compound & space group & theory & shear modulus [GPa] & E-modulus [GPa] & expt. \\
\hline
tetragonal Ta5GeSi2 & #140 & DFT (r2SCAN) & 138 & 344 & - \\
rhombohedral FeCo5Al4 & #166 & DFT (r2SCAN) & 94 & 241 & - \\
rhombohedral Sc3ZrO & #160 & DFT (r2SCAN) & 43 & 111 & - \\
calcite (calcium carbonate) & - & DFT (r2SCAN) & 34 & 89 & shear modulus 32 GPa (295 K, Voigt-Reuss-Hill average of measured elastic constants), Young's modulus 84 GPa (calcite, polycrystal, quasi-isotropic average) \\